At the PBEsol+SOC level, CoPdAu2In (P3m1) (remark: not the ground state) shows a net magnetization of 0.39 μB/atom. At the HSE06 level, LaFe2C2 (Fmmm) shows a cell volume per atom of 12.2 Å³ per atom. According to MACE-MPA-0 (machine-learned potential), Li7AgO4 (P-43m) (remark: doubtful: the cell and its end members may not have kept one structure) has a Li2O–Ag2O mixing energy (Fm-3m endmembers as reference) of 73.56 meV atom⁻¹. According to HSE06, CrTiWN3 (P3m1) has an electronic DOS in a window of about ±0.2 eV centered on the Fermi energy of 0.296 states/eV per atom, a shear modulus (VRH average) of 244.2 GPa, a Young's modulus E in the Hill approximation of 595.2 GPa, a C11 of 689.5 GPa, a C12 of 189.4 GPa and a C13 of 145.8 GPa. At the PBEsol level, MgHgS2 (P3m1) (+1.5% uniaxial strain along [1-100]) shows a strain energy of 0.791 meV atom⁻¹ and a uniaxial tensile stress (negative in compression) of 0.719 GPa. According to PBEsol, Cu3AsTe2Se2 (C2) (uniaxial ε_[001] = +3%, ε_⊥ = 0) has a minimum optical phonon frequency ω_min at the Γ point (imaginary modes negative) of 58.89 1/cm. At the SG4 level, NbWB2 (Pmc21) shows an electronic DOS in a window of about ±0.2 eV centered on the Fermi energy of 0.372 states/eV per atom. At the PET-OMat-S (machine-learned potential) level, SrPd2In (P63/mmc) (remark: without LO-TO splitting) shows a highest phonon wavenumber at q = 0 (without LO–TO splitting) of 171 1/cm. According to TM, Ag7Si (Fm-3m) has a ΔH_f of 0.06 eV atom⁻¹. According to PET-MAD-S 1.6 (machine-learned potential), tetragonal SiS2 (I-42d) has a cell volume per atom of 22.4 Å³ per atom. Experiment gives it a volume of 21.34 Å³/atom (diffraction). According to r2SCAN, NbPtAl2 (P4/mmm) (under uniaxial strain of -1.5% in the [001] direction) has an a of 2.941 Å, a unit cell dimension c of 7.178 Å, a density of 9.143 g/cc, a mean distance to the closest neighbouring atom of 2.691 Å, a min. Nb–1NN distance of 2.869 Å and a maximum first-shell Nb–neighbour separation r_max of 2.941 Å. At the HSE06 level, MgIr3 (Imm2) shows a cell volume per atom of 14.2 Å³ per atom. According to r²SCAN+rVV10, SnWS3Se (P3m1) has a minimum optical phonon frequency ω_min at the Γ point (imaginary modes negative) of 24.99 1/cm. At the r2SCAN level, RbAuSeSO8 (P1) shows a ⟨ε_∞⟩ of 3.162 and a directionally averaged long-wavelength refractive index of 1.778. According to PBE0-1/3, Rb2VCl3F (Immm) (+2.4% uniaxial strain along [001], other dimensions held) (remark: not the ground state) has a net magnetization of 0.43 μB/atom. At the SevenNet-l3i5 (machine-learned potential) level, ordered Sc0.5Al0.5N (Pmmn) (under uniaxial strain of -1.5% in the [100] direction) shows a cell volume per atom of 9.9 Å³ per atom.